- TiTeSe (space group P3m1): rev-vdW-DF2 volume 24.2 Å³ per atom
- orthorhombic platinum monosilicide, (001) in-plane biaxial strain of -1%: PBEsol volume 14.7 Å³ per atom [measured: unstrained PtSi (Pnma): volume 14.79 Å³/atom (diffraction)]